First-principles data

Q: What does GGA-PBEsol give for tetragonal ReCr₈ (I4/mmm, #139)?
A: The volume is 11.6 Å³/atom.

Q: What does MACE-MPA-0 (machine-learned potential) give for trigonal Mg₂CdZnS₄ (P3m1, #156)?
A: The formation energy is -1.06 eV/atom.

Task: estimate the r2SCAN meta-GGA result for Zr2CoGe (P21/m) (-0.5% biaxial strain in the (010) plane).
Answer: longest distance from Zr to its first shell of neighbours 3.029 Å and strain normal to the (010) plane 0.542 %

Task: estimate the r2SCAN meta-GGA result for tetragonal V₂WGe₂ (P4/mbm, #127).
Answer: bulk modulus 202 GPa

Task: estimate the OFR2 result for trigonal NbSi₇C₈ (P3m1, #156) (remark: doubtful: it includes the strain energy of another functional's geometry).
Answer: formation energy -0.19 eV/atom

Task: estimate the GGA-PBEsol result for tetragonal TiTaGe (P4/nmm, #129) (remark: without LO-TO splitting).
Answer: highest zone-center phonon 273 cm-1

Q: What does GGA-PBEsol give for rhombohedral LiLuS₂ (R3̄m, #166) ((0001) biaxial strain, ε = -1.5%)?
A: The volume is 18.3 Å³/atom.

Q: What does rVV10 give for orthorhombic V₂Cr₂Al₅ (Immm, #71)?
A: The magnetic moment is 0.20 μB/atom.

Task: estimate the MN15 result for tetragonal perovskite barium titanate (+3.6% shear, axes [100] and [001]).
Answer: onset of strong absorption (10 per μm) 5.995 eV, reflectance at 589 nm 12.54 %, refractive index at 589 nm 2.096, extinction coefficient at 589 nm 0.000, refractive index at 193 nm 2.905 and extinction coefficient at 193 nm 0.458
In the lab, unstrained BaTiO3 (P4mm) shows a refractive index of 2.4 (average index).

Task: estimate the OFR2 result for cubic Co₇Al (Fm3̄m, #225).
Answer: magnetic moment 1.31 μB/atom

Task: estimate the GGA-PBEsol result for cubic trimanganese silicide (Pm3̄n, #223).
Answer: bulk modulus 271 GPa

Task: estimate the LDA (VWN) result for 1T-titanium disulfide (P3̄m1, #164).
Answer: density of states within about 0.2 eV of the Fermi level 0.184 states/eV per atom and mean Fermi velocity 2.885 10⁵ m/s

Q: What does SevenNet-0 (machine-learned potential) give for Be4CdS5 (P3m1) (remark: without LO-TO splitting)?
A: The highest zone-center phonon is 632 cm-1.

Q: What does r2SCAN meta-GGA give for NbMoPtAl5 (Pmm2)?
A: The density is 7.037 g/cm³, the mean distance to the nearest neighbour is 2.654 Å, the lattice constant a is 3.695 Å, the lattice constant b is 3.788 Å, the lattice constant c is 8.749 Å and the mean distance from the Pt site to its 12 nearest neighbours is 2.775 Å.

Q: What does HSE06+D3(BJ) give for In7BiO12 (P1) (on the lattice of BiSb7O12)?
A: The computed smallest direct gap is 1.859 eV.

Q: What does HSE06 hybrid DFT give for trigonal Mg₆SeS₂Te₃ (P31m, #157) ((0001) biaxial strain, ε = +0.5%)?
A: The computed band gap is 2.47 eV.

Task: estimate the SevenNet-0 (machine-learned potential) result for trigonal Ta₃Cr₇FeAl (P3m1, #156).
Answer: lowest optical phonon at the zone centre (negative if imaginary) 68.29 cm⁻¹

Q: What does AM05 give for monoclinic Mg₄MnCd₃S₄Te₄ (Cm, #8) (uniaxial [010] strain of +1.5%)?
A: The computed band gap is 1.34 eV.

Q: What does mBEEF give for rhombohedral Ta₂Mo₅ (R3̄m, #166)?
A: The density of states within about 0.2 eV of the Fermi level is 0.454 states/eV per atom.

Q: What does r2SCAN meta-GGA give for AgInSiSe4 (I-4)?
A: The elastic Debye temperature is 210.4 K.

Task: estimate the PET-OMat-S (machine-learned potential) result for chalcopyrite zinc tin arsenide (I4̄2d, #122) ((001) biaxial strain, ε = +0.75%).
Answer: volume 26.5 Å³/atom
In the lab, unstrained ZnSnAs2 (I-42d) shows a volume of 25.04 Å³/atom (diffraction).

Task: estimate the r2SCAN meta-GGA result for trigonal InGeO₃ (P3̄1m, #162).
Answer: electron effective mass 0.25 m_e

Task: estimate the r2SCAN meta-GGA result for HfTi3O8 (Cm) (+2% biaxial strain in the (001) plane).
Answer: energy relative to the unstrained cell 8.079 meV/atom and mean in-plane stress, positive in tension 5.500 GPa

Q: What does GGA-PBEsol give for MgHg2Cd2Te5 (R3m)?
A: The formation energy is -0.36 eV/atom.

Q: What does TPSSh give for β-lithium phosphate (uniaxial [100] strain of -3%)?
A: The computed smallest direct gap is 7.412 eV.
When unstrained Li3PO4 (Pnma) is measured, the optical gap is 8.16 eV (single crystal, 293 K, optical absorption edge at K = 100 cm-1).

Q: What does rev-vdW-DF2 give for GaScN2 (P-3m1)?
A: The electron effective mass is 0.23 m_e.

Task: estimate the GGA-PBEsol result for Ta4SnC2Se (P-6m2).
Answer: volume 14.9 Å³/atom

Task: estimate the GGA-PBEsol result for trigonal Cd₂Mg₄S₅Se (P3m1, #156) (+3% shear, axes [112̄0] and [0001]).
Answer: hole mass (harmonic mean over directions) 0.438 m_e, energy relative to the unstrained cell 1.008 meV/atom and shear stress 0.453 GPa

Q: What does r2SCAN+rVV10 give for ZrAlNi6 (P4/mmm)?
A: The density of states within about 0.2 eV of the Fermi level is 0.783 states/eV per atom.

Q: What does mBEEF give for Fe3Sn2 (R-3m) (+3% biaxial strain in the (0001) plane)?
A: The density of states within about 0.2 eV of the Fermi level is 0.425 states/eV per atom, the spin polarisation near the Fermi level is -4.71 % and the largest spin moment on one atom is 2.479 μB.
As measured, unstrained Fe3Sn2 (R-3m) has an ordered moment of 2.1 μB (single crystal, for Fe, 5 K, saturation magnetization per Fe).

Q: What does MACE-MPA-0 (machine-learned potential) give for rhombohedral NaAl₂TaO₆ (R3̄, #148)?
A: The lowest optical phonon at the zone centre (negative if imaginary) is 47.94 cm⁻¹.

Q: What does r2SCAN+D3(BJ) give for C5H5ClIAs (P21/m) (at 1 GPa)?
A: The longest distance from I to its first shell of neighbours is 1.639 Å and the change in volume is -10.51 %.